How well do first-principles methods describe KSrB5O9 (P21/c)?

Volume: lab: 11.84 Å³/atom (296 K, diffraction) | calculated: DFT-r2SCAN 11.81 Å³/atom